DFT results

Formula	Symmetry	System	Functional	Remark	Result	observed
HfPt2S5Se	P3m1	-	DFT-LDA	-	hole mass (harmonic mean over directions) 0.278 m_e	-
ReMo2S5Te	Cm	-	HSE06+D3(BJ)	-	calculated band gap 0.00 eV	-
Co3InN	Pm-3m	-	HSE	doubtful	formation energy 0.04 eV/atom	-
Cs2Na3LiF6	C2	-	r²SCAN	-	highest zone-centre vibration of the computed cell 412.8 cm⁻¹; energy of mixing from CsNa2F3 and CsLi2F3 in the Immm structure 6.44 meV/atom	-
WIr2Ga	P4/mmm	-	BEEF-vdW	-	calculated band gap 0.00 eV	-
Cu3AuZn4	P4/mmm	on the lattice of Pt3AuZn4	r²SCAN+SOC	-	calculated band gap 0.00 eV	-
HgZnSSe	P6_3mc	-	HSE	-	lattice constant a 4.107 Å; lattice constant c 13.41 Å; density 6.390 g/cm³; mean distance to the nearest neighbour 2.430 Å	-
YZnPO	R-3m	+6.75% shear strain between [1-100] and [11-20]	r²SCAN	-	calculated smallest direct gap 1.434 eV	-
Ca2LaNi	P4mm	-	GGA-PBEsol	-	elastic constant C13 18.92 GPa; elastic constant C33 39.20 GPa; elastic constant C44 11.12 GPa; Drude plasma energy (mean over directions) 2.870 eV; Drude plasma energy (in the basal plane) 3.054 eV; Drude plasma energy (along c) 2.460 eV	-
Rh2CuAl3	P4/mmm	-	PET-OMAD-S (machine-learned potential)	-	volume 13.0 Å³/atom	-
fluorite-type SrCl2	-	-	BEEF-vdW	-	volume 29.8 Å³/atom	volume 28.23 Å³/atom (diffraction)
ordered CdS0.75Te0.25	Amm2	-	DFT-LDA	-	lowest optical phonon at the zone centre (negative if imaginary) 27.26 cm⁻¹	-
FeCo3Pt2	P2/m	-	HSE	doubtful	lowest optical phonon at the zone centre (negative if imaginary) 61.93 cm⁻¹	-
BaAs	P-62m	on the lattice of BaSb	M05-2X	-	calculated band gap 2.70 eV	-
GaAl2As2Sb	Imm2	+3.6% biaxial strain in the (010) plane	PBEsol+D3(BJ)	-	energy relative to the unstrained cell 26.83 meV/atom; mean in-plane stress, positive in tension 4.681 GPa	-
GaAl2As3	P3m1	-	SCAN0	-	calculated smallest direct gap 2.747 eV	-
KRb3Ge2As4	Cm	-	GGA-PBEsol	doubtful	static dielectric constant 11.9	-
InGa2P3	I-4m2	+3% (001) biaxial strain	HSE	-	calculated smallest direct gap 1.722 eV	-
YNiAs	P6_3mc	cell parameters taken from YPdAs	HSE	doubtful	lowest optical phonon at the zone centre (negative if imaginary) 25.13 cm⁻¹	-
Hf3TeSe8	R-3m	-	rVV10	-	volume 27.2 Å³/atom	-
In3GaN2As2	P3m1	-	mBEEF	-	volume 20.3 Å³/atom	-
NbAg4	I4/m	-3% (001) biaxial strain	HISS	-	lowest optical phonon at the zone centre (negative if imaginary) 120.4 cm⁻¹	-
RbZnGaBr6	P312	-	HSE	-	lowest optical phonon at the zone centre (negative if imaginary) 44.75 cm⁻¹	-
MgMoAu2	P4/mmm	-	DFT-LDA	-	density of states within about 0.2 eV of the Fermi level 0.492 states/eV per atom; mean Fermi velocity 5.671 10⁵ m/s	-